Compound; Space group; Case; Functional; Enthalpy of formation [eV per atom]; measured
Ca3La2N4; C2/m; -; r2SCAN; -1.19; -
SiO2; I-42d; -; PBE0; -2.90; SiO2 (amorphous, glass): formation enthalpy -903.49 kJ/mol, or -3.1213 eV/atom
Sr2ZnO2(SeO4); P2_1; -; r2SCAN; -2.01; -
Li31Mg7Mn6N26; P1; -; r2SCANh; -0.61; -
La2ScGa; I4/mmm; -; r2SCAN; -0.36; -
CoFeVO5; Pnma; -; r2SCAN; -1.92; -
Li2BaSiO4; P6_3cm; -; r2SCAN; -2.87; -
Ni3Ge2; P-6m2; no spin; r2SCAN; -0.22; -
Rb5Li5CdMn4Se10; Cm; -; r2SCAN+rVV10; -1.28; -
NiMnS2; P6_3/mmc; -; r2SCAN+rVV10; -0.79; -
VMoCoAgZnSi; P1; -; r2SCAN; -0.23; -
Cu2Fe2WS5; P2_1/c; -; r2SCAN+rVV10; -0.52; -
CuZrSbO5; P-1; -; r2SCAN+rVV10; -2.14; -
Y2Si5; P4/mmm; -; r2SCAN; -0.23; -
HfZrSn2O6; Pc; -; r2SCAN+rVV10; -2.81; -
Cd3Sn; Pm-3m; -; r2SCAN; 0.10; -
Pd2In3; P-3m1; -; r2SCAN; -0.56; formation enthalpy -285 kJ/mol, or -0.5908 eV/atom (300 K, high-temperature direct drop calorimetry)
Mg3O2S; C2/m; -; r2SCAN+rVV10; -2.51; -
Cs3CdO2(NO3); P-1; -; r2SCAN; -1.12; -
Fe14O19(OH)4·H2O; C2; -; r2SCAN+U+rVV10; -1.57; -
K2SiC23N(PF6)F6; P1; -; r2SCAN+rVV10; -1.25; -
Li8Mn3Ti4O15; Cm; -; r2SCAN+U; -2.65; -
LaMnHfO5; P31m; -; r2SCAN+U; -3.31; -
PtIn2Se5; P-3m1; -; r2SCAN+rVV10; -0.56; -